Calculations on Nb<sub>2</sub>B in P-3m1, No. 164 with PBE yield an atomic volume of 14.9 A^3/atom.
Calculations on CaF2-type NiSi<sub>2</sub> (shear strain of +4.5% between the [001] and [110] directions) with r2SCAN yield a computed band gap of 0.00 eV.
With PET-OMAD-S (machine-learned potential), we obtain for hcp Zn an atomic volume of 14.2 A^3/atom. Experiment gives it a volume of 15.21 Å³/atom (diffraction).
Calculations on zinc-blende GaAs in F-43m (+3% biaxial strain in the (001) plane) with PET-MAD-S 1.6+D3(BJ) (machine-learned potential) yield an elastic strain energy of 12.45 meV atom⁻¹ and an average in-plane stress (σ<sub>xx</sub> + σ<sub>yy</sub>)/2 (tensile > 0) of 2.921 GPa.
Calculations on rhombohedral LaAlO<sub>3</sub> in R-3c, No. 167 with PBE yield a computed band gap of 4.04 eV. Experiment gives it a band gap of 5.6 eV (perovskite).
With LDA, we obtain for BaLi<sub>5</sub> in P6/mmm, No. 191 an atomic volume of 26.6 A^3/atom.
Calculations on fcc NbH<sub>2</sub> (-1.2% uniaxial strain parallel to [001]) with PET-OMat-S (machine-learned potential) (remark: without LO-TO splitting) yield a maximum zone-center phonon frequency (no LO-TO splitting) of 1292 cm^-1.
Calculations on NiAs-type SnCu in P6<sub>3</sub>/mmc, No. 194 (pressurized to 2 GPa) with r2SCAN (remark: without LO-TO splitting) yield a maximum zone-center phonon frequency (no LO-TO splitting) of 242 cm^-1.
With PBE, we obtain for PtAgCu<sub>2</sub> in I-4m2, No. 119 an enthalpy of formation of -0.01 eV per atom.
With PBEsol, we obtain for SrAl<sub>2</sub>Ge<sub>2</sub> in P-3m1, No. 164 a computed band gap of 0.00 eV.
With PBEsol, we obtain for LaSc3As4 in Pm-3m an isotropic shear modulus μ (Hill approximation) of 49.01 GPa, a Young's modulus E in the Hill approximation of 122.4 GPa, a highest phonon frequency at q = 0 for the cell used in the calculation of 249.3 cm^-1, an energy relative to the composition-weighted average of ScAs and LaAs in their Fm-3m forms of 137.7 meV atom⁻¹, a ν<sub>H</sub> of 0.249 and a longitudinal sound speed in the polycrystalline material of 5.245 km s⁻¹.
Calculations on 1T-SnSSe (under biaxial strain of +1% in the (0001) plane) with SevenNet-l3i5+D3(BJ) (machine-learned potential) yield an atomic volume of 24.7 A^3/atom.